Calculated properties

Formula	Symmetry	System	Theory	Remark	Result	experiment
AlTlNP	P3m1	-	rev-vdW-DF2	-	crystallographic density D_x 6.475 g/cm^3; average nearest-neighbor distance ⟨d_NN⟩ 2.202 Å; unit-cell parameter a 3.102 Å; unit-cell parameter c 8.506 Å; average nearest-neighbor distance at the 3-coordinate Tl site 2.932 Å	-
Ga5Al3N3As5	P3m1	-	PET-OMAD-S (machine-learned potential)	-	bulk modulus B_0 87 GPa	-
y-YDS	-	-2% axial strain in the [100] direction	PBE	-	m_e* 0.49 m₀	-
Zr2CN	Pmmm	-	LDA (VWN)	-	DOS within ~0.4 eV of E_F 0.266 states/eV per atom	-
rhombohedral BaTiO3	R3m	-	rigid-ion Morse (force field)	doubtful	energy per atom referenced to the P63/mmc structure -29.95 meV atom⁻¹	-
Ga2AlN3	P3m1	-	PET-OMAD-S (machine-learned potential)	-	V/N 11.1 Å³/atom	-
Pb4C3Ge	P3m1	-	MACE-MPA-0 (machine-learned potential)	doubtful: it includes the strain energy of another functional's geometry	formation energy 1.21 eV per atom	-
CoRhF5	C2/c	-	r2SCAN	-	net magnetic moment μ 0.43 μB/atom	-
ZnAs	Pbca	+2.4% uniaxial strain along [010], other dimensions held	PBE	-	energy relative to the unstrained structure 3.868 meV atom⁻¹; longitudinal stress in uniaxial tension (+) or compression (−) 2.803 GPa	-
tin	R-3	-	PBEsol	-	V/N 30.0 Å³/atom	Sn (I41/amd): volume = 27.05 Å³/atom (diffraction)
BaSrRu2O6	Amm2	ε_biax = +1.5% in the (100) plane, all other strains zero	PBE	-	DOS within ~0.2 eV of E_F 0.558 states/eV per atom; spin polarization near the Fermi level -3.28 %; maximum spin magnetic moment on a single atom 0.385 μ_B; energy relative to the unstrained structure 5.391 meV atom⁻¹; average in-plane stress (tensile positive) 4.614 GPa	-
Al2SeS	P-6m2	under an applied pressure of 2 GPa	PBE+D3(BJ)	without LO-TO splitting	highest-frequency Γ mode without LO–TO splitting 497 cm-1	-
Bi3SbTe6	-	two-dimensional (2D) nanosheet	PBEsol	-	VBM depth below vacuum 5.27 eV	-
cubic zinc telluride	-	-	r2SCAN+D3(BJ)	-	calculated electronic band gap 1.95 eV	band gap = 2.26 eV (298 K)
Sr4Ti2MnO10	I4/mmm	-	PBE+U	-	maximum spin magnetic moment on a single atom 3.210 μ_B	-
WTaS2Se2	-	sheet	PBEsol	-	DOS within ~0.2 eV of E_F 0.541 states/eV per atom	-